crystal, space group, case, method, remark, result, expt.
Ga3In3SSe5, "Cm, no. 8", "(001)-plane biaxial strain: +1.5%, cell clamped out of plane", r2SCAN+D3(BJ), -, "energy relative to the unstrained cell 2.338 meV/atom; mean in-plane stress, positive in tension 0.896 GPa", -
PtF2Br2, "Cmmm, no. 65", -, rVV10, -, bulk modulus 34 GPa, -
BaHfV2O8, P-3m1, -, DFT (PBEsol), -, lowest optical phonon at the zone centre (negative if imaginary) -25.69 cm⁻¹; mean electronic relative permittivity 3.933; long-wavelength refractive index (mean over directions) 1.983; birefringence (extraordinary less ordinary index) -0.091, -
RbCsH4N2, "Pm, no. 6", ε_biax = -3% in the (001) plane, r2SCAN meta-GGA, -, volume 15.9 Å³/atom, -
Ag3FrS2, "P-3m1, no. 164", -, r2SCAN meta-GGA, -, volume 32.4 Å³/atom, -
diantimony trioxide (Sb2O3), "P2_1/c, no. 14", ε_biax = -3.6% in the (010) plane, HSE06+D3(BJ), doubtful: it relaxed to a cell whose proportions differ from the given one's by over 8%; without LO-TO splitting, top optical phonon 712 cm-1, "unstrained Sb2O3 (Pccn): highest zone-centre phonon = 683.3 cm⁻¹ (powder, Raman)"
Rh4Cr, "I4/m, no. 87", -, r2SCAN meta-GGA, -, energy of formation -0.09 eV/atom, -
SnSr3Li4GeN6, "Cm, no. 8", -, DFT-LDA, doubtful: it includes the strain energy of another functional's geometry, energy of formation -0.75 eV/atom, -